Simulation summary

* WO3 (space group P2_1/c): WC average volume per atom 13.4 Å^3/atom; vs measured: WO3 (P4/nmm): volume = 13.83 Å³/atom (diffraction)
* AuCuGa2O4 (space group P-6m2), at 4 GPa: DFT-HSE06 average volume per atom 11.3 Å^3/atom
* ordered Mg0.5Cd0.5SiSb1.5P0.5 (space group P1): DFT-r2SCAN average volume per atom 27.6 Å^3/atom
* Rb3YI6 (space group R-3): HSE03 average volume per atom 52.4 Å^3/atom
* Cu5In (space group P-62m): DFT-HSE06 average volume per atom 13.5 Å^3/atom
* AgInSe2 (space group C2/m): DFT-PBEsol average volume per atom 21.7 Å^3/atom; vs measured: AgInSe2 (I-42d): volume = 27.27 Å³/atom (diffraction)
* Zr2Ta2Au (space group I4/mmm): DFT-r2SCAN average volume per atom 19.6 Å^3/atom
* BeCu2GeSe4 (space group I-4): DFT-r2SCAN average volume per atom 20.3 Å^3/atom
* Sc2SiS (space group R-3m): r2SCAN+SOC average volume per atom 19.2 Å^3/atom
* Ca2Rh (space group Fm-3m): PET-OMAD-S (machine-learned potential) average volume per atom 26.2 Å^3/atom
* Ca2CuNi2 (space group Immm): AM05 average volume per atom 17.9 Å^3/atom
* CdAs2 (space group I4_122): DFT-HSE06 average volume per atom 25.5 Å^3/atom
* GaAl2As3 (space group P63mc): DFT-HSE06 average volume per atom 22.9 Å^3/atom
* Cd2BiSbO6 (space group R-3): r2SCAN+D3(BJ) average volume per atom 14.1 Å^3/atom
* beta-KrF2, P = 0.5 GPa: rVV10 average volume per atom 19.1 Å^3/atom
* Y2VCu3 (space group R-3m): DFT-PBEsol average volume per atom 17.1 Å^3/atom
* MgCaZn3Te5 (space group Imm2): DFT-r2SCAN average volume per atom 32.3 Å^3/atom
* ordered Mg0.5Zn0.5S0.75Te0.25 (space group Amm2), P = 4 GPa: r2SCAN+rVV10 average volume per atom 21.8 Å^3/atom
* ordered Ge0.125Si0.875 (space group I-42m), under biaxial strain of +1% in the (001) plane: DFT-r2SCAN average volume per atom 20.7 Å^3/atom
* WAg2Cu (space group Pmmm): DFT-HSE06 average volume per atom 15.7 Å^3/atom
* SrCa2Ag (space group P4mm): r2SCAN+SOC average volume per atom 36.4 Å^3/atom
* Cs2SrZn2Se4 (space group C2/m): PET-OMAD-S+D3(BJ) (machine-learned potential) average volume per atom 28.2 Å^3/atom
* Ti6HfV2In3 (space group Cmmm): DFT-HSE06 average volume per atom 17.8 Å^3/atom
* HfZr4Cu (space group P4/mmm): DFT-r2SCAN average volume per atom 21.1 Å^3/atom
* Mg2ZnCd3O6 (space group P1): DFT-r2SCAN average volume per atom 13.9 Å^3/atom
* PtNi (space group R-3m), under biaxial strain of -0.5% in the (11-20) plane: SevenNet-l3i5 (machine-learned potential) average volume per atom 13.4 Å^3/atom
* CaZr2Ir2 (space group I4/mmm): mBEEF average volume per atom 22.0 Å^3/atom
* BaO4Br2 (space group Ccce): vdW-DF-C09 average volume per atom 18.0 Å^3/atom
* Ni3AgN (space group Pm-3m), under biaxial strain of +3% in the (001) plane: DFT (LDA) average volume per atom 10.8 Å^3/atom
* Ru3Rh (space group P63/mmc): DFT-PBEsol average volume per atom 13.3 Å^3/atom
* Al3P2As (space group I-4m2): PET-OMat-S (machine-learned potential) average volume per atom 21.7 Å^3/atom
* TaVGa2 (space group Amm2): MS-PBEl average volume per atom 15.3 Å^3/atom